DFT results

CsLa2PS2 in P-3m1, no. 164 by G₀W₀@r²SCAN -> calculated band gap by G0W0 1.91 eV
BePo in P63mc by G₀W₀@r²SCAN -> calculated band gap by G0W0 2.77 eV
orthorhombic BaGeO3 by G₀W₀@r²SCAN -> calculated band gap by G0W0 6.46 eV
Sr2BiInO6 in P21/c, no. 14, against: water by G₀W₀@r²SCAN -> calculated band gap by G0W0 2.60 eV
CsSi3BP4 in Pbcm by G₀W₀@r²SCAN -> calculated band gap by G0W0 2.30 eV
Mg3W2Mo2N8H2 in P-3m1 by G₀W₀@r²SCAN -> calculated band gap by G0W0 1.21 eV
Sr4Sm4Ga3AlO16 in Cm by G₀W₀@r²SCAN (remark: 4f levels left out) -> calculated band gap by G0W0 6.26 eV
ordered Ga0.25Al0.75N in P63mc, no. 186, against: CdTe by G₀W₀@r²SCAN -> calculated band gap by G0W0 5.38 eV; vs measured: Ga0.25Al0.75N (alloy, wurtzite, P63mc): band gap = 5.25 eV (film, 300 K, deep-UV photoluminescence)
CsSi in P42/nmc, no. 137 by G₀W₀@r²SCAN -> calculated band gap by G0W0 2.64 eV
HgF2·H2O in P21, no. 4 by G₀W₀@r²SCAN -> calculated band gap by G0W0 4.78 eV
SrSeO3 in Pnma by G₀W₀@r²SCAN -> calculated band gap by G0W0 6.62 eV
Ti2O3(HF)(OH)F·2H2O in P-1, no. 2 by G₀W₀@r²SCAN -> calculated band gap by G0W0 4.74 eV
LiMgB3C3 in P6322, no. 182 by G₀W₀@r²SCAN -> calculated band gap by G0W0 1.84 eV
CsGaSi3P4 in P21/m, no. 11 by G₀W₀@r²SCAN -> calculated band gap by G0W0 2.42 eV
SrAl2O4 in P21 by G₀W₀@r²SCAN -> calculated band gap by G0W0 7.40 eV; vs measured: optical gap = 6.5 eV (onset of fundamental absorption in VUV spectra)
RbLi2Sc3O6 in P-3m1 by G₀W₀@r²SCAN -> calculated band gap by G0W0 5.96 eV